Simulation summary

cubic CoSe$_{2}$ (space group Pa$\bar{3}$) by DFT-r2SCAN -> average phonon frequency 177 1/cm, equivalent Debye temperature for the first phonon frequency moment 340 K, width of the largest phonon bandgap 11 1/cm, ZPE 33.0 meV atom⁻¹, specific heat at constant volume at 298 K 0.323 J/g·K; vs experimental value: Debye temperature 345 K (calorimetric, low-temperature specific heat)
NaClO$_{4}$·H$_{2}$O (space group C2/c) by DFT-HSE06 -> ion-clamped dielectric constant 2.02, index of refraction (n) 1.42, n$_{max}$ − n$_{min}$ 0.028, normal-incidence reflectivity from ε$_{∞}$ 0.030, optical polarizability 6.60 Å³ per formula unit
ordered Hf$_{0.25}$Zr$_{0.75}$O$_{2}$ (space group P1) by DFT-r2SCAN -> powder SHG coefficient 4.86 pm/V, maximum second-order NLO coefficient d for co-polarized fundamental and SH waves 9.04 pm/V, Miller's delta 0.079 pm/V
MgP$_{2}$O$_{6}$ (space group C2/c) by DFT-r2SCAN -> root-mean-square displacement of Mg along one axis at 0 K 0.051 angstrom, root-mean-square displacement of P along one axis at 0 K 0.040 angstrom, root-mean-square displacement of O along one axis at 0 K 0.059 angstrom